Simulation summary

HSE06 hybrid DFT run on Ca₂PI (space group No. 166) finished: calculated direct band gap = 2.73 eV
r2SCAN meta-GGA run on Sr₂FeH₆ (space group No. 225) finished: net spin moment = 0.00 μB per atom
PBEsol, for the best-conducting or the mean polarisation run on BaPd₂Al₂ (space group No. 139), wavelength: 633, thickness: 10 finished: energy ħω_pl of the lowest plasma resonance (highest-conductivity or mean polarisation) = 11.43 eV
r2SCAN meta-GGA run on Mo5B4C (space group P-4m2) finished: net spin moment = 0.00 μB per atom
DFT (PBEsol) run on NaOs₃O₉ (space group No. 164) finished: net spin moment = 0.00 μB per atom
r2SCAN+rVV10 run on TlAcTe2 (space group P63/mmc) finished: frequency of the lowest Γ-point optical mode = 26 1/cm, highest vibrational frequency = 139 1/cm
the Bethe-Salpeter equation (on r2SCAN's bands, from G0W0's gap) run on GaSnO(BO₃) (space group No. 62), gap: G0W0 finished: calculated excitation energy of the lowest bright exciton (using the G0W0 quasiparticle gap) = 4.45 eV
phonons alone in r2SCAN, at 300 K run on RhCu₇Be₈ (space group No. 221) finished: r2SCAN electron mean free path at 300 K = 9.0 nm
r2SCAN meta-GGA run on ordered In₀.₅Ga₁.₅Se₃ (space group No. 1) finished: ε_∞ = 6.94, frequency of the lowest Γ-point optical mode = 49 1/cm, highest phonon frequency at Γ with the non-analytical term correction = 288 1/cm
r2SCAN+rVV10 run on SrGaSi (space group No. 187) finished: net spin moment = 0.00 μB per atom
r2SCAN meta-GGA run on Ni₅Be₂H₂ (space group No. 139) finished: intrinsic resistivity at 300 K = 6.5 μΩ cm
r2SCAN meta-GGA run on K₃(CO₃)F (space group No. 167) finished: cell volume per atom = 16.0 Å³ per atom [experiment: volume = 16.27 Å³/atom (diffraction)]